Q: What does optB86b-vdW give for Sc5Si3 (P6_3/mcm, #193)?
A: The volume is 19.3 Å3/atom.

In experiments on BiVO4 (I41/amd), the volume is 14.63 Å³/atom (diffraction).
Q: What does rVV10 give for tetragonal zircon BiVO4?
A: The volume is 14.8 Å3/atom.

In experiments on Cs2Hg3S4 (Ibam), the volume is 29.19 Å³/atom (293 K, diffraction).
Q: What does vdW-DF3-opt2 give for Cs2Hg3S4 (Ibam, #72)?
A: The volume is 29.2 Å3/atom.

Experiment gives Tl2Hg3Se4 (C2/c) a volume of 27.26 Å³/atom (293 K, diffraction).
Q: What does r2SCANh give for Tl2Hg3Se4 (C2/c, #15)?
A: The volume is 29.3 Å3/atom.

Q: What does r2SCAN0 give for KSb5S8 (Pc, #7)?
A: The volume is 27.4 Å3/atom.

Q: What does DFT (r2SCAN) give for Pd2TiIn (Fm-3m, #225)?
A: The volume is 16.4 Å3/atom.

In experiments on LuFeO3 (Pnma), the volume is 10.94 Å³/atom (diffraction).
Task: estimate the r2SCAN+D3 result for orthorhombic LuFeO3.
Answer: volume 10.8 Å3/atom

As measured, HfPd3 (P63/mmc) has a volume of 15.57 Å³/atom (diffraction).
Task: estimate the PET-OMATPES (a learned potential that was trained on r2SCAN), at its own relaxed structure and not DFT's result for D024 HfPd3.
Answer: volume 15.8 Å3/atom

As measured, Ba2B6O9(OH)4 (P21) has a volume of 9.86 Å³/atom (296 K, diffraction).
Task: estimate the DFT (LDA) result for Ba2B6O9(OH)4 (P2_1, #4).
Answer: volume 9.3 Å3/atom

Experimentally, OsSe2 (Pa-3) has a volume of 17.52 Å³/atom (diffraction).
Q: What does DFT-PBEsol give for pyrite-type OsSe2?
A: The volume is 17.4 Å3/atom.

As measured, AgInTe2 (I-42d) has a volume of 33.02 Å³/atom (diffraction).
Q: What does HSEsol give for AgInTe2 (I-42d)?
A: The volume is 32.8 Å3/atom.

Experimentally, LiOH (P4/nmm) has a volume of 9.08 Å³/atom (diffraction).
Task: estimate the SCAN result for LiOH (P4/nmm, #129).
Answer: volume 8.7 Å3/atom

When Na2ZnGe2S6 (Cc) is measured, the volume is 22.68 Å³/atom (293 K, diffraction).
Task: estimate the hybrid DFT (HSE06) result for Na2ZnGe2S6 (Cc, #9) (remark: it relaxed far from the starting structure).
Answer: volume 24.1 Å3/atom

As measured, InTaO4 (P2/c) has a volume of 11.98 Å³/atom (diffraction).
Task: estimate the BEEF-vdW result for wolframite InTaO4.
Answer: volume 12.6 Å3/atom

As measured, CdS (F-43m) has a volume of 24.81 Å³/atom (diffraction).
Task: estimate the B3LYP result for zincblende CdS (F-43m, #216).
Answer: volume 26.6 Å3/atom

Task: estimate the B3LYP result for CoP2 (P21/c).
Answer: volume 13.4 Å3/atom